Simulation summary

1. Zn2HfSnO6 (R3): SevenNet-l3i5 (machine-learned potential) bulk modulus B_0 163 GPa
2. Sr2ZrRuO6 (I4/m), biaxially strained by +4.5% in the (001) plane: DFT (r2SCAN) magnetization M 0.20 μ_B/atom
3. Ti2RuIrO8 (Cmm2): DFT (PBE) electronic density of states near the Fermi level (within about 0.4 eV) 0.435 states/eV per atom, near-E_F spin polarization -1.79 %, highest spin magnetic moment among all atomic sites 0.655 μB
4. CaF2-type cobalt disilicide, biaxially strained by +0.75% in the (001) plane: LDA (VWN) electronic density of states near the Fermi level (within about 0.2 eV) 0.353 states/eV per atom, Fermi-surface average of v_F 7.313 10⁵ m/s
5. CoAgNi (P3m1), uniaxially strained by -0.75% along [0001]: DFT (PBEsol) (remark: doubtful) electronic density of states near the Fermi level (within about 0.4 eV) 1.081 states/eV per atom, highest spin magnetic moment among all atomic sites 1.819 μB, ΔE vs. the undeformed cell 0.605 meV per atom, axial stress under uniaxial loading (tensile positive) -1.783 GPa
6. HfMo3N4 (P2/m), [001], [010] shear strain component = +2.25%: SevenNet-0 (machine-learned potential) ΔE vs. the undeformed cell 1.823 meV per atom, shear stress 2.489 GPa
7. B2 AuZn (Pm-3m): DFT (PBEsol) electronic density of states near the Fermi level (within about 0.2 eV) 0.233 states/eV per atom, Fermi-surface average of v_F 15.23 10⁵ m/s, VRH shear modulus G 26.03 GPa, E_Hill 73.64 GPa, elastic stiffness coefficient c11 152.8 GPa, elastic stiffness coefficient c12 139.2 GPa [measured: C11 147.4 GPa (single crystal, experiment), C12 126.3 GPa (single crystal, ultrasonic pulse echo)]
8. GeC3 (P-4m2): GFN1-xTB (tight binding) volume per atom 8.6 Å3/atom
9. sodium niobate (R3m), biaxially strained by +2.4% in the (0001) plane: DFT (r2SCAN) volume per atom 12.8 Å3/atom [measured: unstrained NaNbO3 (Pbcm): volume 11.92 Å³/atom (diffraction)]
10. TiW2 (Fmmm): DFT (r2SCAN) electronic density of states near the Fermi level (within about 0.2 eV) 0.920 states/eV per atom, Fermi-surface average of v_F 4.680 10⁵ m/s
11. FeNiB (Ima2): DFT (PBE) electronic density of states near the Fermi level (within about 0.2 eV) 0.778 states/eV per atom, near-E_F spin polarization -34.37 %, highest spin magnetic moment among all atomic sites 1.899 μB
12. wurtzite gallium arsenide: PET-OMAD-S (machine-learned potential) lowest ω_opt(Γ) (< 0 if imaginary) 51.49 cm^-1